DFT results

Formula & Space group & Theory & Remark & Result & observed \\
\hline
monoclinic Zr$_2$VSe$_5$S & Cm & HSE12s & doubtful: the run may have ended in a false, metastable or unconverged electronic or spin state & calculated bandgap 0.00 eV & - \\
orthorhombic As$_2$S$_5$ (diarsenic pentasulfide) & Fdd2 & DFT (LDA) & - & calculated bandgap 1.58 eV & As2S5 (amorphous): optical gap 2.2 eV (optical absorption edge) \\
chalcopyrite AgGaS2 & I-42d & DFT-HSE06 & - & calculated bandgap 2.23 eV & band gap 2.73 eV \\
orthorhombic Co$_2$Sc$_3$Hf & Fmm2 & SevenNet-0 (machine-learned potential) & without LO-TO splitting & highest-frequency Γ mode without LO–TO splitting 170 cm^-1 & - \\